Computed values

compound & space group & case & functional & result & measured \\
\hline
Al$_7$AgCa$_2$ & P4mm & - & PBEsol & elastic tensor component C$_{33}$ 148.5 GPa; elastic tensor component C$_{44}$ 47.67 GPa; polycrystalline Poisson's ratio ν (Hill average) 0.239; longitudinal wave velocity of the polycrystalline aggregate 6.284 km/s; polycrystalline shear wave velocity 3.679 km/s; Debye characteristic temperature from elastic data 445.4 K & - \\
PbPd$_2$Mn & Fm$\bar{3}$m & - & HSE06 & mean atomic volume 17.5 Å³ per atom & - \\
CuBO$_2$ & I$\bar{4}$2d & - & HSE06 & calculated lowest direct band-gap energy E$_{dir}$ 3.086 eV & - \\
Cu$_3$Ta$_4$ & P6/mmm & - & PBEsol & mean atomic volume 14.9 Å³ per atom & - \\
Ca$_2$Li$_2$BrCl$_5$ & P1 & - & r2SCAN & orientationally averaged electronic relative permittivity ε$_r$,∞ 2.788; directionally averaged long-wavelength refractive index 1.670 & - \\
Be2ZnHgS4 & P-42m & +1% biaxial strain in the (001) plane, other dimensions held & PET-OMAD-S (machine-learned potential) & total energy per atom referenced to zero strain 1.893 meV/atom; average in-plane stress (tensile positive) 1.655 GPa & - \\
orthorhombic LaGaO3 & Pnma & +0.75% biaxial strain in the (001) plane & r2SCAN & mean atomic volume 11.9 Å³ per atom & unstrained LaGaO3 (Pnma): volume = 11.74 Å³/atom (diffraction) \\
AlAuNb & P$\bar{6}$m2 & - & PBEsol & E$_f$ -0.29 eV atom⁻¹ & - \\
ZrCa$_6$Se$_8$ & Fm$\bar{3}$m & 1 GPa & PBEsol0 & calculated lowest direct band-gap energy E$_{dir}$ 3.092 eV & - \\
LaZnSi & P-6m2 & +1% biaxial strain in the (0001) plane & HSE06 & calculated band gap 0.00 eV & - \\
PbCaSr$_2$Te$_4$ & P2/m & +0.5% uniaxial strain parallel to [001] & r2SCAN & mean atomic volume 35.9 Å³ per atom & - \\
P2SSe2 & C2/m & - & CAM-B3LYP & calculated band gap 3.64 eV & - \\